Computed values

PBEsol+DMFT predicts that Pt4Mo (I4/m) has a largest lasting moment of a d shell in the paramagnet of 0.130 μB, a largest instantaneous moment of a d shell of 1.801 μB and a mass enhancement of the quasiparticles of 1.040.

MACE-MPA-0 (machine-learned potential) gives Mo2W (P-1) a lowest optical phonon at the zone centre (negative if imaginary) of 120.8 cm⁻¹.

PBEsol gives GaZr2N (P63/mmc) a phonon-limited resistivity at 300 K of 25.3 μΩ cm.

HSE06 predicts that Cr2La2O3S2 (I4/mmm) (remark: not the ground state) has a volume of 16.7 Å³/atom.

HSE06 gives BiAuS2 (R-3m) a computed smallest direct gap of 2.307 eV.

r2SCAN predicts that BiIn2SbS4 (P2/m) has a volume of 25.3 Å³/atom.

HSE06 gives orthorhombic TaLaO4 (-1% uniaxial strain along [010]) a computed smallest direct gap of 4.978 eV.

PBEsol gives Ga3In2P3O3 (Pmm2) a mean electron mass of 0.16 m_e.

PBEsol gives L12 Zn3Ti (remark: without LO-TO splitting) a top optical phonon of 268 cm-1.

PBEsol gives AlGaN2 (P4/mmm) (+1.5% uniaxial strain along [100]) a volume of 9.0 Å³/atom.

PBEsol gives SnGa2Cu2 (P-3m1) (remark: without LO-TO splitting) a top optical phonon of 174 cm-1.

PBEsol gives Ti2N (P63/mmc) a resistivity times mean free path, ρλ (along c) of 12.39 10⁻¹⁶ Ω m².

GFN1-xTB (tight binding) gives GeSi4 (I-4m2) a computed smallest direct gap of 0.416 eV.

HSE06 predicts that PdPtLa2P2 (P-6m2) (+2% biaxial strain in the (0001) plane, other dimensions held) has a computed band gap of 0.00 eV.

PET-OMAD-S+D3(BJ) (machine-learned potential) predicts that In3Ga3P5Bi (Cm) has an energy of formation of -0.14 eV/atom.

r2SCAN predicts that InZn2Sc3 (P4/mmm) has a resistivity from phonons at 300 K (in the basal plane) of 22.79 μΩ cm, a resistivity from phonons at 300 K (along c) of 42.98 μΩ cm, an electron-phonon coupling constant λ of 0.189 and an electrons' mean free path at 300 K of 7.120 nm.

PBEsol predicts that YNaK2I6 (R3) (remark: doubtful) has a mean electron mass of 2.31 m_e.

optB86b-vdW gives MoMg3As4 (Pmn21) (remark: doubtful: it includes the strain energy of another functional's geometry) an energy of formation of -0.17 eV/atom.

PBEsol predicts that Nb2TiB6 (R-3m) has a density of states within about 0.2 eV of the Fermi level of 0.253 states/eV per atom, a shear modulus (Hill average) of 244.8 GPa, a Young's modulus (Hill average) of 573.7 GPa, an elastic constant C11 of 646.7 GPa, an elastic constant C12 of 101.7 GPa and an elastic constant C13 of 163.3 GPa.

DD-RSH-CAM gives LaGeN2F (Cmcm) a computed smallest direct gap of 3.351 eV.

PBEsol gives Pt6Y2B (Fm-3m) an energy of formation of -0.98 eV/atom.

rev-vdW-DF2 predicts that Au3Sn (Pmmn) has a density of states within about 0.2 eV of the Fermi level of 0.253 states/eV per atom.

r2SCAN predicts that Zn2Ca3Sr (P4mm) has a lattice constant a of 3.770 Å, a lattice constant c of 13.51 Å, a density of 2.929 g/cm³ and a mean distance to the nearest neighbour of 3.200 Å.

HSE03 gives HgBaAsH (P4/nmm) (-0.5% biaxial strain in the (001) plane) (remark: doubtful: it relaxed to a cell whose proportions differ from the given one's by over 8%) a computed band gap of 0.00 eV.

r2SCAN predicts that HgNa2SiS3Te (Cm) has a computed band gap of 1.12 eV.

HSE06 predicts that Ga2Ag2S3Te (C2) has an energy of formation of -0.54 eV/atom.

r2SCAN predicts that RbYIn2F6 (R3) (at 6 GPa) (remark: without LO-TO splitting) has a top optical phonon of 466 cm-1.

LDA predicts that δ′-NbN (P63/mmc) (-1.5% uniaxial strain along [1-100]) has a volume of 10.4 Å³/atom. Measurements on unstrained NbN (P63/mmc) find a volume of 10.55 Å³/atom (diffraction).

DD-RSH-CAM gives Sr3BrCl5 (Amm2) (on the lattice of Ba3BrCl5) a computed band gap of 7.66 eV.

HSE06 gives HfRb2BrI5 (I4mm) (on the lattice of Cs2HfBrI5) a computed band gap of 3.10 eV.

optB88-vdW gives ScSb2Se2S2Br (C2/m) (remark: doubtful: it includes the strain energy of another functional's geometry) an energy of mixing from ScSb2S4Br and ScSb2Se4Br in the C2/m structure of -15.31 meV/atom.

r2SCAN predicts that InAl4P5 (Imm2) has a static permittivity of 10.1.